Heusler MnFe2Si, +2.4% uniaxial strain along [111] by DFT (PBEsol) → volume 10.7 Å³ per atom [experiment: unstrained MnFe2Si (Fm-3m): volume = 10.92 Å³/atom (diffraction)]
CoNi4Si10 (I4/m), +2% biaxial strain in the (001) plane, other dimensions held by DFT (PBEsol) (remark: doubtful) → energy relative to the unstrained cell 11.09 meV/atom
Ga5InP6 (P3m1), on the lattice of Ga5InAs6 by DFT (r2SCAN) → mean distance to the nearest neighbour 2.458 Å, mean distance from the P site to its 4 nearest neighbours 2.489 Å
ordered HfW0.5Mo1.5N3 (P3m1), -0.75% biaxial strain in the (0001) plane by DFT (r2SCAN) → lattice constant a 2.891 Å, lattice constant c 17.35 Å, density 12.07 g/cm³, mean distance to the nearest neighbour 2.194 Å, shortest distance from W to its first shell of neighbours 2.186 Å, longest distance from W to its first shell of neighbours 2.190 Å
WCu (Cmme), on the lattice of WAg by DFT (PBEsol) → density of states at the Fermi level 0.496 states/eV per atom, mean Fermi velocity 4.831 10⁵ m/s
SnSi2C3 (P3m1) by GW (G0W0@PBE) → theoretical band gap 1.27 eV
HfWN2 (P-6m2) by DFT (PBE) → formation energy -0.89 eV per atom
ordered W0.75Mo0.25SeTe (P3m1) by DFT (LDA) (remark: doubtful: it includes the strain energy of another functional's geometry) → formation energy -0.36 eV per atom